1. Ga<sub>4</sub>N<sub>2</sub>PSb (#38): PBEsol volume 17.1 Å³ per atom
2. K<sub>4</sub>Au<sub>4</sub>Se<sub>7</sub>S (#44): r²SCAN volume 27.5 Å³ per atom
3. NaSnF2Br (P21/m): r²SCAN volume 20.5 Å³ per atom
4. Ti4CN3 (P2/c): PBEsol volume 9.4 Å³ per atom
5. YScO<sub>2</sub> (#166): r²SCAN volume 16.7 Å³ per atom
6. LiGaS<sub>2</sub> (#122): HSE06 volume 20.0 Å³ per atom; vs measured: LiGaS2 (Pna21): volume 20.01 Å³/atom (diffraction)
7. IrPTe (#198): r²SCAN volume 18.6 Å³ per atom
8. Ca<sub>2</sub>MgO<sub>3</sub> (#164): MACE-MPA-0 (machine-learned potential) volume 12.6 Å³ per atom